bismuthinite (bismuth trisulfide) | GGA-PBEsol (remark: the highest polar mode's) | ω_TO(Γ): 289 cm⁻¹
spinel cadmium chromite | LAK (remark: without LO-TO splitting) | highest Γ-point phonon frequency: 689 cm⁻¹; vs lab value: highest zone-centre phonon = 647 cm⁻¹ (cubic spinel, single crystal, 290 K, Raman scattering)
Ca₂N (dicalcium nitride) [No. 166] | OFR2 | elastic stiffness coefficient c33: 58.9 GPa | elastic stiffness coefficient c44: 4.0 GPa | elastic stiffness coefficient c66: 39.4 GPa
epsilon-iron monosilicide [No. 198] | r2SCANh (remark: without LO-TO splitting) | highest Γ-point phonon frequency: 446 cm⁻¹; vs lab value: highest zone-centre phonon = 436 cm⁻¹ (cubic B20, Raman scattering)